First-principles data

r²SCANh run on CsTmCdTe3 (#63), after r2SCAN+rVV10 structural relaxation (remark: 4f levels left out) finished: computed least direct gap = 2.42 eV [measured: band gap = 2.01 eV (orthorhombic)]
r²SCAN+D4 run on wulfenite (PbMoO4) (#88) finished: highest phonon at Γ with LO-TO splitting = 896 cm⁻¹
LC-ωPBE run on delafossite AgInO2 (#166), r2SCAN-optimized structure finished: computed band gap = 6.92 eV [measured: band gap = 1.92 eV (α, delafossite)]
vdW-DF-cx run on B2 TmCd finished: lattice constant a = 3.636 Å [measured: a = 3.663 Å (CsCl type, 298 K)]
r²SCAN+rVV10 run on Al2W3O12 (Pbcn) (remark: the highest of several in any direction) finished: LO phonon at Γ = 1065 cm⁻¹
revTPSS run on inverse spinel CoGa2O4 (#74) finished: spin moment of Co = 2.48 μB
BLYP run on LaPdBi (F-43m) finished: elastic constant C33 = 99.9 GPa, elastic constant C44 = 23.6 GPa, elastic constant C66 = 23.6 GPa
rev-vdW-DF2 run on AsI3 (R-3) (remark: it relaxed far from the starting structure) finished: volume = 36.9 Å³ per atom [measured: volume = 40.19 Å³/atom (diffraction)]
GGA-PBE run on rhombohedral TiF3 (#167) finished: formation energy = -3.35 eV per atom [measured: formation enthalpy = -1436.2 kJ/mol (298 K)]
r²SCAN run on rock-salt TiN (#225) finished: lattice constant a = 4.241 Å [measured: a = 4.241 Å (NaCl type, 298 K, 50.0 at.% N)]
LDA run on Ni3Sn4 (#12) finished: volume = 17.0 Å³ per atom [measured: volume = 17.86 Å³/atom (diffraction)]
r²SCAN with independent particles and r²SCAN's gap run on BN (#216), r2SCAN-optimized structure finished: electronic permittivity = 4.42 [measured: electronic permittivity = 4.5 (zincblende)]